[PBEsol] tantalum disilicide (TaSi2) (P3112, trigonal), vanadium incorporated on the Si sublattice, on 1 of 18 sublattice sites: substitution energy = 1.6 eV
[PBEsol+DMFT] MnNi2Zn (Fm-3m, cubic), Au incorporated on the Ni sublattice, on 1 of 16 sublattice sites: largest long-lived d-shell local moment in the paramagnetic state = 3.463 μ_B, largest instantaneous d-electron local moment = 3.616 μ_B
[LDA] TiP2O6F2 (P-3m1, trigonal), two-dimensional crystal, 2-layer: direction-averaged hole mass mh (harmonic mean) = 1.241 m_0
[PET-OMat-S (machine-learned potential)] ZnN6 (C2), Fe substituting for Zn, 1 in 4: substitution energy = 1.4 eV
[r²SCAN] iron metagermanate clinopyroxene(0 0 1) surface (C2/c, monoclinic), 5.0-Å-thick slab: average nearest-neighbor distance ⟨dNN⟩ = 1.772 Å, vertical distance between the film's topmost and bottommost nuclei = 4.256 Å, minimum atomic pair distance r_min = 1.718 Å
[HSE06] Ca2SnTe3(11-20) surface (P-3m1, trigonal), 6.7-Å-thick slab: surface energy γ = 0.6 J/m2
[PBEsol] Mn2Fe5(0 0 1) surface (P-1, triclinic), 12.3-Å-thick slab: surface energy γ = 3.1 J/m2
[HISS] Ti5Zn4Al (P4/mmm, tetragonal): calculated electronic band gap = 0.0 eV
[r2SCAN+SOC] HfZrPt2 (P4mm): mean atomic volume = 19 A^3/atom
[HSE06] TaMo7(10-10) surface (R-3m, rhombohedral), 5.1-Å-thick slab: E_vac − EF = 4.1 eV
[HSE06] YCr4Cu3O12 (Im-3), W substituting for Cr, 1 in 8 (remark: doubtful): total spin magnetic moment of the cell = 12 μ_B, maximum local spin moment = 2.783 μ_B
[PBEsol] SrInN(1 0 0) surface (P4/nmm, tetragonal), 9.6-Å-thick slab: calculated electronic band gap = 0.0 eV
[PBEsol] Hf2TaNbGe2(1 0 0) surface (Immm, orthorhombic), 3.8-Å-thick slab: E_vac − EF = 4.0 eV
[LDA] potassium hexabromoiridate(IV) (K2IrBr6) (C2/m, monoclinic), (0 0 1)-oriented surface, 5.9-Å-thick slab: magnetic moment = 0.1 μB per atom
[HSE06] Au6GeBi2 (P-3, trigonal), Mn incorporated on the Bi sublattice, on 1 of 6 sublattice sites: density of states N(E) averaged over approximately EF ± 0.4 eV = 0.289 states/eV per atom, spin polarization ratio near the Fermi energy = -0.18 %, total spin magnetic moment of the cell = 4.65 μ_B, maximum local spin moment = 4.645 μ_B
[r²SCAN] Ga4As3Bi (Amm2, orthorhombic), Ge incorporated on the As sublattice (site 1 of 2), 8.33% Ge-doped: unit-cell parameter a = 4.100 Å, length of lattice vector b = 8.269 Å, c = 11.73 Å, avg. dopant–NN distance (4 neighbors) = 2.450 Å, change in average atomic volume = -0.367 %
[HSE06] wadsleyite (magnesium orthosilicate) (Imma, orthorhombic), C incorporated on the Si sublattice, on 1 of 8 sublattice sites: calculated width of the largest electronic gap close to EF = 6.161 eV, calculated energy gap between occupied and unoccupied states = 6.161 eV [measured: undoped Mg2SiO4 (forsterite, Pnma): band gap 8.7 eV (300 K, normal-incidence specular reflectance)]
[HSE06] Sc4ZrAg(1 0 1) surface (P4/mmm, tetragonal), 9.3-Å-thick slab: E_vac − EF = 3.2 eV
[r2SCAN+rVV10] Fe4Co4PtNi (P4mm): density of states N(E) averaged over approximately EF ± 0.4 eV = 0.467 states/eV per atom, spin polarization ratio near the Fermi energy = -45.31 %, maximum local spin moment = 3.096 μ_B
[PBEsol] Ru4Ir5 (I4/mmm, tetragonal): formation energy from the elements = 0.0 eV per atom
[r²SCAN] MgHg2S3 (Cmc21, orthorhombic): conduction-band effective mass = 0.15 m_0
[HSE06] Ga8Al3 (C2/m, monoclinic) (remark: doubtful: it includes the strain energy of another functional's geometry): formation energy from the elements = 0.1 eV per atom
[PBEsol] EuIrSn2(0 1 0) surface (Cmcm, orthorhombic), 11.0-Å-thick slab: magnetic moment = 1.7 μB per atom
[r²SCAN] HfTaCN(11-20) surface (R-3m, rhombohedral), 6.3-Å-thick slab: density of states N(E) averaged over approximately EF ± 0.2 eV = 0.398 states/eV per atom
[PBEsol] LiPoO2Br(0 0 1) surface (P21/m, monoclinic), 14.4-Å-thick slab: valence band maximum below the vacuum level = 5.8 eV
[PBEsol] Rb2Pd3S4(0 1 0) surface (Fddd, orthorhombic), 5.4-Å-thick slab: valence band maximum below the vacuum level = 3.6 eV
[r2SCAN+rVV10] Sc6AgTe2 (P-62m, hexagonal): mean atomic volume = 22 A^3/atom [measured: Sc6AgTe2 (Pnma): volume 23.34 Å³/atom (diffraction)]
[HSE12s] Sr2CoCuP2(11-20) surface (P-6m2, hexagonal), 7.8-Å-thick slab: calculated electronic band gap = 1.1 eV
[HSE06] HfTiNi2 (P21/m), (010) surface, 7.9 Å film: E_vac − EF = 4.1 eV
[LDA] Co2Pt2NiAl, (010) surface slab, ca. 7 Å thick, in the ordered crystal's own setting, outermost Al sites occupied by Cu: calculated electronic band gap = 0.0 eV
[MS1] CoPd3 (I4/mmm), Pt substituting for Pd (site 2 of 2), 1 in 24: maximum local spin moment = 2.314 μ_B
[AM05] Ti3Ni4 (R-3), Na substituting for Ni (14-fold site), 1 in 16 (remark: doubtful: it includes the strain energy of another functional's geometry): substitution energy = 3.1 eV